rVV10 run on Al3Ga5Se7Te (space group P3m1), (0001) biaxial strain, ε = -1.5% finished: volume = 25.9 Å³ per atom
TM run on Ta3W (space group Immm) finished: volume = 17.3 Å³ per atom
rev-vdW-DF2 run on CB4Cl6O (space group R3m), at 1.5 GPa finished: volume = 19.1 Å³ per atom [measured: CB4Cl6O (R3m) at ambient pressure: volume 22.69 Å³/atom (292 K, diffraction)]
r2SCAN run on Ge3PbSi3Sn (space group Pm), (001) biaxial strain, ε = -0.8% finished: volume = 24.8 Å³ per atom
PBEsol run on O3Sr (space group Aea2), under 5 GPa finished: volume = 13.1 Å³ per atom
r2SCAN run on HfRh9V2 (space group P-3m1) finished: volume = 14.0 Å³ per atom
r2SCAN run on Cu2NiSi (space group I-4m2) finished: volume = 11.1 Å³ per atom
MACE-MPA-0 (machine-learned potential) run on Al3InP3Sb (space group P3m1) finished: volume = 24.3 Å³ per atom